DFT results

crystal & symmetry & case & experiment & theory & volume [Å³ per atom] \\
\hline
normal spinel Mg$_{2}$SnO$_{4}$ & - & - & - & PBE & 11.9 \\
zincblende ZnS & - & at 1.5 GPa & ZnS (F-43m) at ambient pressure: volume 19.78 Å³/atom (diffraction) & WC & 18.9 \\
rock-salt ZrN & Fm-3m & - & volume 11.99 Å³/atom (diffraction) & vdW-DF2 & 12.9 \\
CdI2-type PdTe$_{2}$ & - & - & volume 23.90 Å³/atom (113 K, diffraction) & PBE & 26.0 \\
tetragonal In$_{2}$GaAs$_{3}$ & I$\bar{4}$m2 & - & - & PBEsol & 26.3 \\
Mo & Im-3m & at 7.5 GPa & Mo (Im-3m) at ambient pressure: volume 15.58 Å³/atom (diffraction) & vdW-DF-C09 & 15.1 \\
tetragonal CaPd$_{2}$Si$_{2}$ & I4/mmm & - & - & PBEsol & 17.1 \\
HfTiSi4 & F222 & - & - & PBEsol & 14.8 \\